First-principles data

formula; space group; system; experiment; theory; calculated band-gap energy [eV]
SiC; P-6m2; -; SiC (4H, P63mc): band gap = 3.27 eV; MS2; 0.0
HfSn3O8; I-42m; P = 5 GPa; -; HSE06@PBE; 3.6
Ba2TiPbO6; I4/m; using the Ba2ZrPbO6 cell parameters; -; PBEsol; 1.0
SnO; Cmce; -; SnO (P4/nmm): band gap = 0.7 eV; HSE06@PBE; 2.1
PtPdTe2S2; Pm; -; -; r2SCAN+D3(BJ); 0.0
Rb5PI2; P4/mmm; P = 0.5 GPa; -; PBE0@PBE; 2.0
Ti3W4; Fmmm; +1.6% uniaxial strain parallel to [001]; -; r2SCAN+rVV10; 0.0
Cd4SbB3O10; Cm; (010) plane strained biaxially by -2%; -; rev-vdW-DF2; 1.8
ZrMo2ReS8; P3m1; +2.4% biaxial strain in the (0001) plane, other dimensions held; -; PBE+D3(BJ); 0.0
K2FCl; P4/mmm; -; -; LDA; 5.3
CuPt-ordered GaAlAs2; -; -; -; r2SCAN; 1.3
TlBPAs; R3m; -; -; HSEsol+SOC; 0.0
sphalerite-type CdTe; -; (110) plane strained biaxially by -1%; unstrained CdTe (cubic, F-43m): band gap = 1.45 eV; GW (G₀W₀@PBE); 1.5
BiSbS3; -; atomically thin sheet; -; PBE; 0.8
Sb2Te3; -; sheet, -1.5% biaxial strain in its plane; -; HSE06; 1.0
Cs2AgYCl6; Fm-3m; -; -; WC; 3.7
antiperovskite Ca3NBi; Pm-3m; -; -; HSE06@PBE; 1.3
Zn2SSe; P3m1; -1.5% uniaxial strain parallel to [11-20]; -; HSE06@PBE; 2.4
Ga2AlP3; I-4m2; -0.5% uniaxial strain along [100]; -; HSE06@PBE; 2.2
WNiAl2; Fm-3m; using the NbNiAl2 cell parameters; -; PBE; 0.0
HfSSe; P-3m1; -; -; PBE0@PBE; 1.6
ZrNCl; -; atomically thin sheet, -0.75% in-plane uniaxial strain perpendicular to the shortest lattice vector; -; PBE0@PBE; 3.8
WMoN2; Pmm2; -1.5% uniaxial strain parallel to [100]; -; r2SCAN+SOC; 0.0
TlO4Cl; F-43m; +2.25% biaxial strain in the (110) plane, other dimensions held; -; HSE06@PBE; 6.1